When the Fe-Co-Ni compound Fe₅Co₂Ni [I4/mmm, No. 139] ((001) biaxial strain, ε = -2%) is calculated with DFT-r2SCAN, the cell length a is 5.570 Å, the cell length c is 5.820 Å, the ρ is 8.383 g/cc, the mean nearest-neighbor separation is 2.448 Å, the d_min(Ni–first shell) is 2.448 Å and the maximum first-shell bond length around nickel is 2.448 Å. When L12 FePt3 [Pm-3m] is calculated with DFT-r2SCAN (remark: not the ground state), the cell length a is 3.891 Å, the ρ is 18.07 g/cc, the mean nearest-neighbor separation is 2.751 Å, the d_min(Pt–first shell) is 2.751 Å and the maximum first-shell bond length around platinum is 2.751 Å. Experimentally, it has a = 3.871 Å (L1_2) and a density of 18.42 g/cm³ (isoferroplatinum, calculated from X-ray cell). We ran PBE+U on RbFeZn3F9 [P-6c2] and found that its cell length a is 7.372 Å and its cell length c is 11.28 Å. When Mn₂Rh₃Sb (manganese rhodium antimonide) [P3̄m1, No. 164] is calculated with DFT-PBEsol, the cell length a is 4.341 Å, the cell length c is 5.359 Å, the ρ is 10.26 g/cc and the mean nearest-neighbor separation is 2.619 Å. When La4SbAs2Te [P2/m] is calculated with DFT-r2SCAN, the cell length a is 7.757 Å, the cell parameter along the b axis is 4.479 Å, the cell length c is 7.838 Å, the ρ is 6.167 g/cc, the mean nearest-neighbor separation is 3.131 Å and the interaxial angle β in the conventional cell is 109.2 deg. When BaEuCu₂Se₂F₂ [P4mm, No. 99] ((001) biaxial strain, ε = +2%) is calculated with DFT-PBEsol, the cell length a is 4.145 Å, the cell length c is 8.619 Å, the ρ is 6.866 g/cc, the mean nearest-neighbor separation is 2.505 Å, the d_min(F–first shell) is 2.480 Å and the maximum first-shell bond length around fluorine is 2.931 Å. When MgZnO2 [P3m1] (-3% uniaxial strain along [11-20]) is calculated with DFT-r2SCAN, the cell length a is 3.265 Å, the cell length c is 5.180 Å, the ρ is 4.315 g/cc, the mean nearest-neighbor separation is 1.963 Å, the d_min(Mg–first shell) is 1.952 Å and the maximum first-shell bond length around magnesium is 1.975 Å. When GeSb2Te4 [R3m] is calculated with rev-vdW-DF2, the cell length a is 4.247 Å, the cell length c is 42.60 Å, the ρ is 6.187 g/cc, the mean nearest-neighbor separation is 2.987 Å, the d_min(Sb–first shell) is 3.008 Å and the maximum first-shell bond length around antimony is 3.190 Å. In the lab, GeSb2Te4 (stable, layered, R-3m) shows a density of 6.467 g/cm³ (calculated from lattice parameters). We ran DFT-r2SCAN on TiNi4Zn2Ge [P4/mmm] (P4/mmm order with 100% unlike pairs) and found that its cell length a is 4.056 Å, its cell length c is 5.879 Å, its ρ is 8.345 g/cc and its mean nearest-neighbor separation is 2.490 Å. We ran r2SCAN+D3(BJ) on Sb2Ga2SSe5 [P-3m1] (-0.5% uniaxial strain along [11-20]) and found that its cell length a is 3.812 Å, its cell length c is 18.85 Å, its ρ is 5.690 g/cc, its mean nearest-neighbor separation is 2.664 Å, its d_min(Sb–first shell) is 2.738 Å and its maximum first-shell bond length around antimony is 2.865 Å. When CrPt₄CoP (chromium platinum cobalt phosphide) [P4/mmm, No. 123] is calculated with DFT-PBEsol (remark: doubtful), the cell length a is 3.847 Å, the cell length c is 6.647 Å, the ρ is 15.56 g/cc and the mean nearest-neighbor separation is 2.498 Å. When SrAuIn₂Ge (strontium gold indium germanide) [I4mm, No. 107] is calculated with DFT-r2SCAN, the cell length a is 4.554 Å, the cell length c is 11.88 Å, the ρ is 7.909 g/cc and the mean nearest-neighbor separation is 2.814 Å. When B1 InP is calculated with DFT-r2SCAN, the cell length a is 5.495 Å, the ρ is 5.835 g/cc and the mean nearest-neighbor separation is 2.748 Å. Measurements on InP (F-43m) find a density of 4.81 g/cm³. When AuAg2Te2 [C2/m] (+1.2% biaxial strain in the (010) plane) is calculated with DFT-PBEsol, the cell length a is 11.81 Å, the cell parameter along the b axis is 4.932 Å, the cell length c is 9.298 Å, the ρ is 9.409 g/cc, the mean nearest-neighbor separation is 2.754 Å and the d_min(Au–first shell) is 2.717 Å. We ran DFT-HSE06 on Na₂MgZrSeS₃ [Pm, No. 6] and found that its cell length a is 6.558 Å, its cell parameter along the b axis is 3.811 Å, its cell length c is 7.023 Å, its ρ is 3.352 g/cc and its mean nearest-neighbor separation is 2.650 Å. When A15 Mo₃Ge [Pm3̄n, No. 223] is calculated with DFT-r2SCAN, the cell length a is 4.941 Å, the ρ is 9.928 g/cc, the mean nearest-neighbor separation is 2.543 Å, the d_min(Ge–first shell) is 2.762 Å and the maximum first-shell bond length around germanium is 2.762 Å. When it is measured, a = 4.933 Å (polycrystal) and the density is 9.7 g/cm³ (cubic). When C₂H₅N₇O₄ [P2₁/c, No. 14] is calculated with r2SCAN+D3(BJ), the cell length a is 7.797 Å, the cell parameter along the b axis is 9.796 Å, the ρ is 1.924 g/cc, the mean nearest-neighbor separation is 1.179 Å, the interaxial angle β in the conventional cell is 91.49 deg and the d_min(N–first shell) is 1.023 Å. When ordered Hf₀.₂₅Ti₀.₇₅O₂ [C2/m, No. 12] is calculated with DFT-r2SCAN, the cell length a is 9.284 Å, the cell parameter along the b axis is 6.059 Å, the cell length c is 4.661 Å, the ρ is 5.701 g/cc, the mean nearest-neighbor separation is 1.966 Å and the interaxial angle β in the conventional cell is 90.40 deg. When the Sr-Pd-In compound SrPd₂In [Pmma, No. 51] ((001) biaxial strain, ε = -1%) is calculated with DFT-r2SCAN, the cell length a is 5.603 Å, the cell parameter along the b axis is 4.424 Å, the cell length c is 7.277 Å, the ρ is 7.647 g/cc, the mean nearest-neighbor separation is 2.790 Å and the d_min(Pd–first shell) is 2.681 Å. When Ga₅P₂AsSb₂ [I4̄m2, No. 119] is calculated with DFT-r2SCAN, the cell length a is 4.079 Å, the cell length c is 28.81 Å, the ρ is 5.051 g/cc, the mean nearest-neighbor separation is 2.476 Å, the d_min(Sb–first shell) is 2.593 Å and the maximum first-shell bond length around antimony is 2.600 Å. We ran DFT-PBEsol on KGeVCl₆ [C2, No. 5] (parallel spins) and found that its cell length a is 6.507 Å, its cell parameter along the b axis is 11.27 Å, its cell length c is 6.742 Å, its ρ is 2.522 g/cc and its mean nearest-neighbor separation is 2.475 Å. When MgCd2Te3 [Cc] is calculated with DFT-HSE06, the cell length a is 7.993 Å, the cell parameter along the b axis is 13.85 Å, the cell length c is 7.999 Å, the ρ is 5.031 g/cc, the mean nearest-neighbor separation is 2.810 Å and the interaxial angle β in the conventional cell is 109.5 deg. We ran DFT-r2SCAN on the Ta-Mo compound Ta₆Mo [I4/mmm, No. 139] (pressurized to 6 GPa) and found that its cell length a is 3.240 Å, its cell length c is 22.99 Å, its ρ is 16.26 g/cc, its mean nearest-neighbor separation is 2.803 Å, its d_min(Ta–first shell) is 2.769 Å and its maximum first-shell bond length around tantalum is 3.363 Å. We ran DFT-r2SCAN on HfZrCdC (hafnium zirconium cadmium carbide) [Amm2, No. 38] and found that its cell length a is 4.640 Å, its cell parameter along the b axis is 3.292 Å, its cell length c is 18.22 Å, its ρ is 9.406 g/cc, its mean nearest-neighbor separation is 2.396 Å and its d_min(Zr–first shell) is 2.244 Å. When the V-Pd compound V₅Pd [C2/m, No. 12] ((001) biaxial strain, ε = -1.5%) is calculated with DFT-r2SCAN, the cell length a is 9.282 Å, the cell parameter along the b axis is 2.997 Å, the cell length c is 5.997 Å, the ρ is 7.556 g/cc, the mean nearest-neighbor separation is 2.541 Å and the d_min(Pd–first shell) is 2.637 Å. We ran DFT-r2SCAN on Pb5Se5S [C2/m] and found that its cell length a is 13.45 Å, its cell parameter along the b axis is 6.004 Å, its cell length c is 8.499 Å, its ρ is 7.480 g/cc, its mean nearest-neighbor separation is 2.942 Å and its interaxial angle β in the conventional cell is 108.8 deg. When Cd₂InVAs₄ (cadmium indium vanadium arsenide) [I4̄, No. 82] ((001) biaxial strain, ε = -0.75%) is calculated with DFT-r2SCAN, the cell length a is 5.985 Å, the cell length c is 11.71 Å, the ρ is 5.467 g/cc, the mean nearest-neighbor separation is 2.464 Å, the d_min(Cd–first shell) is 2.654 Å and the maximum first-shell bond length around cadmium is 2.675 Å. We ran rVV10 on C₆H₂Cl₄ [P2₁/c, No. 14] and found that its cell length a is 4.764 Å, its cell parameter along the b axis is 10.84 Å, its cell length c is 7.507 Å, its ρ is 1.927 g/cc, its mean nearest-neighbor separation is 1.408 Å and its interaxial angle β in the conventional cell is 106.3 deg. Experiment gives it a = 3.796, b = 10.518 Å (single crystal, 173 K, single-crystal X-ray diffraction, on the paper's own axes). We ran DFT-r2SCAN on HfZrCoSi2 [C2/m] and found that its cell length a is 9.843 Å, its cell parameter along the b axis is 3.853 Å, its cell length c is 9.369 Å, its ρ is 8.190 g/cc, its mean nearest-neighbor separation is 2.451 Å and its interaxial angle β in the conventional cell is 118.5 deg. We ran DFT-r2SCAN on HfZrTi₂Pd₄Cu₄Ga₄ [I4̄2m, No. 121] and found that its cell length a is 6.104 Å, its cell length c is 12.78 Å, its ρ is 9.238 g/cc, its mean nearest-neighbor separation is 2.650 Å, its d_min(Hf–first shell) is 2.711 Å and its maximum first-shell bond length around hafnium is 3.220 Å. We ran DFT-r2SCAN on SnGe6Se3S2Te2 [Imm2] (at 4 GPa) and found that its cell length a is 3.914 Å, its cell parameter along the b axis is 5.654 Å, its cell length c is 28.62 Å, its ρ is 5.825 g/cc, its mean nearest-neighbor separation is 2.634 Å and its d_min(S–first shell) is 2.514 Å. When Gd3Ni3AlGa2 [Amm2] is calculated with DFT-PBEsol, the cell length a is 3.867 Å, the cell parameter along the b axis is 11.91 Å, the cell length c is 6.850 Å, the ρ is 8.570 g/cc and the mean nearest-neighbor separation is 2.654 Å.